A 2D sheet of 1T-SnSe$_2$ (3-layer slab) was studied in PBEsol+D3, where its ionisation energy equals 5.82 eV.
Within HSE03, a 2D sheet of 2H-MoTe$_2$ (2-layer slab) is found to have an ionisation energy of 5.08 eV. Experiment gives MoTe2 (P63/mmc) an ionisation energy of 4.9 eV ((0001) face, photoemission).
Within DFT (LDA), the (100) face of tetragonal MgH$_2$ (slab thickness = 20.1 Å) is found to have an ionisation energy of 6.11 eV.
Within revTPSS, the (110) face of InN (indium nitride) in F$\bar{4}$3m (slab thickness = 5.4 Å) is found to have an ionisation energy of 5.16 eV.
The (100) face of Mg$_3$H$_2$Cl$_4$ in I4/mmm (slab thickness = 7.3 Å) was studied in PBE+D3, where its ionisation energy equals 7.59 eV.
A sheet of InGa5Se4S2 was studied in HSE06@PBE (remark: doubtful), where its ionisation energy equals 6.39 eV.
Within SCAN, the (100) face of SnSi$_3$ (tin silicide) in P2/m (slab thickness 11.4 Å, H-passivated) is found to have an ionisation energy of 4.60 eV.
Within hybrid DFT (HSE06), the (110) face of B1 MgSe (slab thickness = 5.8 Å) is found to have an ionisation energy of 5.04 eV.
The (100) surface of LaSi2NbO8 in I-4m2 (10.4 Å film) was studied in WC, where its ionisation energy equals 6.91 eV.
Within PBE0@PBE, a (10-10) film of CdSe (about 15 Å thick) is found to have an ionisation energy of 6.60 eV.
The (11-20) surface of MgZnO2 in R-3m (6.1 Å film) was studied in DFT (LDA), where its ionisation energy equals 5.28 eV.
The (10$\bar{1}$0) face of wurtzite MgO in P6$_3$mc (slab thickness = 5.7 Å) was studied in DFT-PBEsol, where its ionisation energy equals 5.62 eV. As measured, MgO (Fm-3m) has an ionisation energy of 6.7 eV (MIES).
Within PBE+D3(BJ)+SOC, the (11$\bar{2}$0) face of CuPt-ordered Ga$_2$PAs (slab thickness = 8.0 Å) is found to have an ionisation energy of 5.17 eV.
Within DFT (r2SCAN), the (111) surface of vacancy-ordered double perovskite Cs2SnBr6 in Fm-3m (6.2 Å film) is found to have an ionisation energy of 6.59 eV.
Within optB88-vdW, the (110) face of coloradoite (HgTe) (slab thickness = 7.1 Å) is found to have an ionisation energy of 5.14 eV. Experimentally, HgTe (F-43m) has an ionisation energy of 5.5 eV (photoelectric threshold).
The (010) surface of GeSiN2O in Cc (5.6 Å film) was studied in DFT-PBE, where its ionisation energy equals 6.35 eV.
A 2D sheet of Bi$_2$Te$_3$ (bismuth telluride) in R$\bar{3}$m (1 ML) was studied in PBE+D3(BJ), where its ionisation energy equals 5.37 eV. In experiments on Bi2Te3 (R-3m), the ionisation energy is 5.3 eV (photoemission threshold).
Within DFT-PBE, the (110) face of B1 PbS (slab thickness = 16.7 Å) is found to have an ionisation energy of 4.31 eV. Experimentally, PbS (Fm-3m) has an ionisation energy of 5 eV (photoemission threshold).
The (001) face of monoclinic HfO$_2$ in P2$_1$/c (slab thickness = 10.3 Å) was studied in r2SCAN+rVV10, where its ionisation energy equals 7.44 eV.
Within r2SCAN+D3(BJ), the (110) face of chalcopyrite CuGaSe$_2$ (slab thickness = 4.0 Å) is found to have an ionisation energy of 5.78 eV.
Within DFT (r2SCAN), the (100) surface of BaZn2P2 in I4/mmm (7.9 Å film) is found to have an ionisation energy of 3.92 eV. When BaZn2P2 (I4/mmm) is measured, the ionisation energy is 4.9 eV (powder, photoelectron yield spectroscopy).
Within HSE06@PBE, the (0001) face of β-Si$_3$N$_4$ (slab thickness = 4.4 Å) is found to have an ionisation energy of 6.75 eV.
The (110) surface of Ga2AlAs3 in Cmc21 (11.8 Å film) was studied in DFT (r2SCAN), where its ionisation energy equals 5.37 eV.
The (10$\bar{1}$0) face of lonsdaleite (C) in P6$_3$/mmc (slab thickness 13.1 Å, H-passivated) was studied in PBE0@PBE, where its ionisation energy equals 3.82 eV.